wurtzite beryllium telluride in P63mc
functional: r2SCAN
stiffness matrix element C44: 35.07 GPa
maximum phonon frequency at Γ (simulation cell): 502.1 cm-1
Poisson's ratio (Voigt–Reuss–Hill average): 0.213
polycrystalline longitudinal sound velocity: 4.813 km s⁻¹
transverse sound velocity vt of the polycrystalline aggregate: 2.907 km s⁻¹
Debye temperature ΘD from the average sound velocity: 337.9 K

Y4Si3Ge5 in C2
functional: rev-vdW-DF2
remark: doubtful: it includes the strain energy of another functional's geometry
formation energy from the elements: -0.55 eV per atom

BiCuBaTe3 in P21/m
functional: PBEsol
remark: without LO-TO splitting
highest-frequency Γ mode without LO–TO splitting: 162 cm-1

Ag2RhTi in I4/mmm, at 3 GPa
functional: r2SCAN
remark: doubtful
lowest optical phonon frequency at Γ (imaginary shown as negative): 64.23 cm-1

Ag5Ni in Cmmm, +1.5% biaxial strain in the (001) plane, other dimensions held
functional: LDA (VWN)
density of states N(E) averaged over approximately EF ± 0.2 eV: 0.400 states/eV per atom

Ga3AuSr2 in P-6m2
functional: HSE06
theoretical band gap Eg: 0.00 eV

AlWN2 in P3m1
functional: HSE06
bulk modulus B0: 268 GPa

MoCl6 in P-31m, at 1.5 GPa
functional: PET-OMAD-S+D3(BJ) (machine-learned potential)
lowest optical phonon frequency at Γ (imaginary shown as negative): 93.49 cm-1

CaScZnGa in F-43m
functional: MACE-MPA-0 (machine-learned potential)
remark: without LO-TO splitting
highest-frequency Γ mode without LO–TO splitting: 206 cm-1

In2BaO4 in I41/amd
functional: SevenNet-l3i5 (machine-learned potential)
formation energy from the elements: -1.85 eV per atom

Ge3Si7 in Imm2, +0.5% uniaxial strain along [010]
functional: HSE06
theoretical minimum vertical band gap: 0.961 eV
E_strained − E_unstrained: 0.268 meV per atom
uniaxial tensile stress (negative in compression): 0.819 GPa

Mg2SeTe in P3m1
functional: PBEsol
bulk modulus B0: 41 GPa

Y2La2O4TeSe in Amm2, -1% biaxial strain in the (001) plane
functional: PBEsol
ε(0): 24.1

magnesium acetylide (MgC2) in P42/mnm
functional: PBEsol
theoretical minimum vertical band gap: 2.731 eV

Au2Nb3 in I4/mmm, +1.2% biaxial strain in the (001) plane
functional: r2SCAN
density of states N(E) averaged over approximately EF ± 0.2 eV: 0.642 states/eV per atom
E_strained − E_unstrained: 4.542 meV per atom
average in-plane stress (tensile positive): 3.315 GPa

GaInP2 in P3m1, -2.25% uniaxial strain along [1-100]
functional: HSE06
theoretical minimum vertical band gap: 1.449 eV
measured: unstrained Ga0.5In0.5P (alloy, F-43m): band gap 1.85 eV (direct)

beta-cristobalite silicon dioxide in I-42d, +1% uniaxial strain along [100]
functional: HSE06
cell volume per atom: 15.7 A^3/atom
measured: unstrained SiO2 (P3221): volume 12.56 Å³/atom (298 K, diffraction)

AlSiCN in P3m1, +3% biaxial strain in the (11-20) plane
functional: PBEsol
cell volume per atom: 10.9 A^3/atom

Sr2AlNbO6 in Fm-3m
functional: MS-B86bl
formation energy from the elements: -2.92 eV per atom

GaLiSeS in I212121, +0.75% biaxial strain in the (001) plane
functional: HSEsol
theoretical minimum vertical band gap: 3.666 eV
E_strained − E_unstrained: 0.324 meV per atom
average in-plane stress (tensile positive): 0.322 GPa

Cu8TiZrSc2 in I4/mmm, on the lattice of Sc2ZrTiAg8
functional: r2SCAN
lowest optical phonon frequency at Γ (imaginary shown as negative): 26.75 cm-1

MoWTi6C4 in R3m
functional: r2SCAN
resistivity ρ at 300 K: 51.0 μΩ·cm

chlorine (Cl) in Cmce, at 4 GPa
functional: rVV10
cell volume per atom: 21.6 A^3/atom
measured: Cl (Cmce) at ambient pressure: volume 28.35 Å³/atom (100 K, diffraction)

SnGeHfO6 in P312
functional: PBEsol
Debye temperature ΘD from the average sound velocity: 535.8 K

AlCuCo2 in I4/mmm
functional: EAM (force field)
GH: 34.16 GPa
Young's modulus (Voigt–Reuss–Hill average): 91.31 GPa
stiffness matrix element C11: 114.3 GPa
stiffness matrix element C12: 85.97 GPa
stiffness matrix element C13: 80.81 GPa
stiffness matrix element C33: 115.0 GPa

AuBaSi3 in I4mm
functional: PBEsol
resistivity ρ at 300 K: 16.0 μΩ·cm

beryllium sulphide (BeS) in P-3m1, -3% biaxial strain in the (0001) plane, other dimensions held
functional: rVV10
E_strained − E_unstrained: 21.38 meV per atom
average in-plane stress (tensile positive): -7.282 GPa

CuAl2Se3I in Cm
functional: r2SCAN
average electron effective mass: 0.21 m_e

Ga4IrPdLa2 in Amm2
functional: HSE06
remark: without LO-TO splitting
highest-frequency Γ mode without LO–TO splitting: 216 cm-1

HgZnBe2S4 in P-42m
functional: GLLB-SC
theoretical band gap Eg: 3.14 eV

AlTaTi2C2 in P3m1
functional: r2SCAN
crystallographic density Dx: 7.050 g/cm3
average nearest-neighbor distance: 2.245 angstrom
lattice parameter a: 3.091 angstrom
c: 18.65 angstrom
average first-shell bond length around the Ta site: 2.203 angstrom

Rh3NaB in P6/mmm
functional: r2SCAN+SOC
theoretical band gap Eg: 0.00 eV